crystal; space group; system; experimental value; method; result
zircon-type O4ScV; No. 141; -; optical gap = 3.49 eV (77 K, lowest band of the luminescence excitation spectrum); r²SCANh; theoretical bandgap energy 3.94 eV
YGeTaO6; P-31c; -; -; r²SCAN; bulk elastic modulus 173 GPa
CrGeMn2S6; No. 146; +3% uniaxial strain along [0001]; -; HSE; magnetic moment 1.03 μB/atom
Hf2InTe4; No. 10; +1% uniaxial strain along [010]; -; GGA-PBEsol; "electronic density of states near the Fermi level (within about 0.2 eV) 0.415 states/eV per atom; strain energy 0.489 meV/atom; axial stress under uniaxial loading (tensile positive) 0.483 GPa"